WNb2S6 (space group C2/m) by HSE06+D3(BJ) → calculated band gap 0.0 eV
Al3Co2RhHf3, (10-10)-cut slab, roughly 12 angstroms thick, using the ordered phase's crystallographic axes, outermost hafnium atoms replaced by zirconium by HISS → calculated band gap 0.0 eV
hcp Ru (space group P63/mmc), (10-11) surface, 6.1 Å film by HSE06 hybrid DFT → calculated band gap 0.0 eV; vs observed: bulk Ru (hexagonal, P63/mmc): band gap = 0 eV (a metal, no gap)
ZrSnO4 (space group C2/c), (001) surface, 7.6 Å film by HSE06 hybrid DFT → calculated band gap 4.1 eV
Al4Cr (space group I4/m), (100) surface plane, 9.7 Å thick film by PBEsol+DMFT → calculated band gap 0.0 eV
In2Ga3Sb5 (space group I-4m2) by r2SCAN meta-GGA (remark: doubtful: the gap is so narrow that the bands may be crossed or inverted) → calculated band gap 0.1 eV; vs observed: Ga0.6In0.4Sb (alloy, F-43m): band gap = 0.4 eV (polycrystal, 300 K, electrical and optical)
Fe6Ho2BC3 (space group P-6m2) by HSE06 hybrid DFT → calculated band gap 0.0 eV
Ga4NiPd2Ca (space group R-3m), (10-10) surface plane, 6.0 Å thick film by DFT (PBEsol) → calculated band gap 0.0 eV
Ta3TeSe5 (space group Cm) by rVV10 → calculated band gap 0.0 eV
CaIrO3 (space group Cmcm), (110) surface, 6.0 Å film by DFT (PBEsol) → calculated band gap 0.0 eV; vs observed: bulk CaIrO3 (post-perovskite, Cmcm): band gap = 0.34 eV (resistivity)
ScFrSe2 (space group P6_3/mmc) by HSE06 hybrid DFT → calculated band gap 2.3 eV
HgNa2K2As2 (space group R-3m) by WC → calculated band gap 0.6 eV
CsH2N, (110) film, about 10 Å thick (on the ordered crystal's own axes) by HSE06 hybrid DFT → calculated band gap 2.8 eV
TaSnS2Se2 (space group P-1) by HSE06+D3(BJ) → calculated band gap 0.0 eV
NaCuC2 (space group P4/mmm), (110) surface, 7.9 Å film by DFT (PBEsol) → calculated band gap 1.2 eV
Ta2CrRu3 (space group R-3m) by DFT (PBEsol) → calculated band gap 0.0 eV
SnAuCu (space group F-43m), (110) surface plane, 4.3 Å thick film by HSEsol → calculated band gap 0.0 eV
Al5NbTi2 (space group I4/mmm) by HISS → calculated band gap 0.0 eV
Al4Nb2La (space group I4/mmm), (100) surface plane, 10.5 Å thick film by HSE03 → calculated band gap 0.0 eV
Sn2GaAu2 (space group Cmc2_1), (010) surface plane, 6.5 Å thick film by HSE06 hybrid DFT → calculated band gap 0.0 eV
HfZr2Ag, (110) film, about 9 Å thick by HISS → calculated band gap 0.0 eV
Ti4Pd2Si3Ge (space group Amm2) by DFT (PBEsol) → calculated band gap 0.0 eV
Pd2ZrO6 (space group P-31m), (11-20) surface plane, 5.1 Å thick film by r2SCAN meta-GGA → calculated band gap 0.8 eV
Pb2Cu (space group Fm-3m) by r²SCAN+SOC → calculated band gap 0.0 eV
ordered In0.5Al0.125Ga0.375S0.75Se0.25, two-dimensional crystal by DFT (PBEsol) → calculated band gap 2.0 eV
RhCaN (space group P4/mmm) by r2SCAN meta-GGA → calculated band gap 0.0 eV
Au3Sr (space group R-3m), (11-20) surface plane, 4.7 Å thick film by HSE06 hybrid DFT → calculated band gap 0.0 eV
SnInSr2 (space group P2_1/m) by sX-LDA → calculated band gap 0.0 eV
FeKO3 (space group R-3m) by r2SCAN meta-GGA → calculated band gap 0.0 eV
Rh2YB2C (space group I4/mmm), (100) surface plane, 5.6 Å thick film by HISS+SOC → calculated band gap 0.0 eV
AlGa2Rh4Y (space group R-3m), (10-10) surface plane, 5.0 Å thick film by HSE06 hybrid DFT → calculated band gap 0.0 eV
Zr4CSb2As, (11-20)-cut slab, about 7 Å thick, with tin in place of the outermost antimony by HSE06 hybrid DFT → calculated band gap 0.0 eV